Formula, Symmetry, Case, Functional, Ionization potential [eV], expt.
PtSnS (platinum tin sulfide), Pca2_1, "(100) surface, top layer SnS, then Pt, from the bulk band edges", DFT-HSE06, 5.4, -
SrO2, I4/mmm, "(105) surface, ending in half a plane of SrO2 over SrO2, from the bulk band edges", DFT-HSE06, 5.1, -
Sr5Sn2P6 (strontium tin phosphide), Pbam, "(110) surface, top layer Sr, then P, Sr and SnP2, from the bulk band edges", DFT-HSE06, 2.1, -
Ca4Ta2O9, P21/c, "(10-2) surface, ending in CaO over Ca2O, from the bulk band edges", DFT-r2SCAN, 5.2, -
chalcopyrite Ga2AsP, I-42d, "(001) surface, top layer a half-occupied layer of Ga, then AsP, from the bulk band edges", DFT-r2SCAN, 4.9, -
Sc2Ti2O7 (scandium titanium oxide), C2/m, "(110) surface, top layer O, then O and Sc, from the bulk band edges", DFT-HSE06, 8.8, -
LaZn2PN4, I-42m, "(102) surface, ending in N over N and LaZn2P, from the bulk band edges", DFT-HSE06, 4.8, -
barium zirconate (BaZrO3), I4/mcm, "(001) surface, top layer BaO, then ZrO2, from the bulk band edges", DFT-r2SCAN, 4.0, -
tetragonal cadmium diphosphide, -, "(101) surface, top layer Cd (out of CdP), then P (out of CdP) and P, from the bulk band edges", DFT-r2SCAN, 5.1, -
La4Al2O9 (lanthanum aluminum oxide), P2_1/c, "(20-1) surface, top layer AlO2, then La4O5, from the bulk band edges", DFT-r2SCAN, 5.3, -
CuMg2AlSe4 (copper magnesium aluminum selenide), I-42m, "(001) surface, top layer a half-occupied layer of Mg, then 2 Se, from the bulk band edges", DFT-r2SCAN, 6.5, -
La2ZnO4 (lanthanum zinc oxide), C2/m, "(001) surface, top layer O, then La, from the bulk band edges", DFT-HSE06, 6.4, -
Ca3ZnO4 (calcium zinc oxide), P4/mmm, "(210) surface, top layer Ca2O2, then CaZnO2, from the bulk band edges", DFT-HSE06, 4.2, -
BaCo2(AsO4)2, R-3, "(01-12) surface, ending in O over Co, from the bulk band edges", r2SCAN+U, 6.3, -
In2SeS2, I4_1md, "(110) surface, top layer In, then a half-occupied layer of S and Se, from the bulk band edges", DFT-HSE06, 6.4, -
Gd5Y3O12, I212121, "(011) surface, ending in O over GdO, from the bulk band edges", DFT-r2SCAN, 5.0, -
Cs2RbFe(CN)6, P21/c, "(010) surface, ending in N (out of CN2) over CN (out of CN2), C, Cs, N, C, RbFe, C, N, Cs, C, CN2, CN2 and C, from the bulk band edges", DFT-HSE06, 7.9, -
monoclinic Cu2SiS3, -, "(201) surface, top layer S, then Si (out of SiS), S (out of CuS) and Cu, from the bulk band edges", DFT-r2SCAN, 5.2, -
chalcopyrite copper aluminum disulfide, I-42d, "(102) surface, top layer CuAlS2, then CuAlS2, from the bulk band edges", DFT-r2SCAN, 5.6, -
skutterudite iridium triarsenide, -, "(310) surface, top layer As, then 2 As and 2 As, from the bulk band edges", DFT-HSE06, 4.6, -
antifluorite potassium telluride, -, "(331) surface, top layer K, then Te, from the bulk band edges", r2SCAN+rVV10, 4.2, -
In6IrO12 (indium iridium oxide), R-3, "(0001) surface, top layer 3 O, then 3 O and 3 In, from the bulk band edges", DFT-r2SCAN, 6.6, -
CuAlTeO6, P42nm, "(100) surface, ending in 3 O over CuAlTe, pattern: 1 of 2 that end so, from the bulk band edges", DFT-r2SCAN, 8.1, -
tin(II) iodide (SnI2), C2/m, "(100) surface, top layer I, then I and Sn, from the bulk band edges", r2SCAN+rVV10, 5.7, "SnI2 (C2/m): ionisation energy 5.64 eV (film, UPS)"